At the G0W0+BSE level, CO₂ (carbon dioxide) (P4₂/mnm, no. 136) (under 1 GPa pressure) shows a binding energy E_bind of the lowest momentum-direct exciton of 4.679 eV and a refractive index at λ = 589 nm from the Bethe–Salpeter equation of 1.464. As measured, CO2 (cubic) at ambient pressure has a refractive index of 1.4 (at 589 nm, solid CO2).

According to HSE06+BSE, double perovskite Sr2AlTaO6 (Fm-3m) (+1% biaxial strain in the (110) plane) has a binding energy E_bind of the lowest momentum-direct exciton of 0.694 eV, a reflectance R at λ = 589 nm of 13.87 % and an index of refraction n for 589 nm light of 2.187.

At the HSE06+BSE level, ZnSnF₆ (zinc hexafluorostannate) (R3̄, no. 148) shows a binding energy E_bind of the lowest momentum-direct exciton of 1.384 eV and a refractive index at λ = 589 nm from the Bethe–Salpeter equation of 1.514.

At the HSE06+BSE level, MgCN₂ (magnesium carbodiimide) (R3̄m, no. 166) (-1% (112̄0) biaxial strain) shows a binding energy E_bind of the lowest momentum-direct exciton of 1.287 eV and a refractive index at λ = 589 nm from the Bethe–Salpeter equation of 1.940.

According to G0W0+BSE, F8 Tl1 V1 (Amm2, no. 38) has a binding energy E_bind of the lowest momentum-direct exciton of 2.435 eV, a lowest bright exciton energy of 3.642 eV and an optical absorption threshold at 10 per micron of 3.549 eV.

According to HSE06+BSE, Cs3 H3 Mo1 O3 (R3, no. 146) (+2% [11̄00] uniaxial strain, lateral dimensions fixed) has a binding energy E_bind of the lowest momentum-direct exciton of 1.801 eV and a lowest bright exciton energy of 2.727 eV.

At the HSE06+BSE level, SiH₄ (silicon tetrahydride) (C2/c, no. 15) (under 2 GPa pressure) shows a binding energy E_bind of the lowest momentum-direct exciton of 1.015 eV, a lowest bright exciton energy of 6.311 eV, an optical absorption threshold at 10 per micron of 6.136 eV, a reflectance R at λ = 589 nm of 9.317 % and an index of refraction n for 589 nm light of 1.879.

At the G0W0+BSE level, huanzalaite (magnesium wolframate) (-0.5% (001) biaxial strain) shows a binding energy E_bind of the lowest momentum-direct exciton of 1.126 eV, a lowest bright exciton energy of 4.516 eV and a refractive index at λ = 589 nm from the Bethe–Salpeter equation of 2.140. In the lab, unstrained MgWO4 (P2/c) shows a refractive index of 2.016 (at 1064 nm, middle principal value, prisms).

According to HSE06+BSE, Cl (elemental chlorine) (C2/m, no. 12) has a binding energy E_bind of the lowest momentum-direct exciton of 3.329 eV and a lowest bright exciton energy of 3.177 eV.

At the HSE06+BSE level, Cd1 F3 Na1 (R3c, no. 161) (uniaxial [112̄0] strain of +2%) shows a binding energy E_bind of the lowest momentum-direct exciton of 1.224 eV, a reflectance R at λ = 589 nm of 4.803 % and an index of refraction n for 589 nm light of 1.561.

At the G0W0+BSE level, As3 Li1 O8 (C2/m, no. 12) shows a binding energy E_bind of the lowest momentum-direct exciton of 0.653 eV, a lowest bright exciton energy of 3.974 eV and a refractive index at λ = 589 nm from the Bethe–Salpeter equation of 1.818.

At the HSE06+BSE level, La1 O6 Pt1 Sb1 (P312, no. 149) (-0.8% (101̄0) biaxial strain) (remark: doubtful) shows a binding energy E_bind of the lowest momentum-direct exciton of 1.789 eV.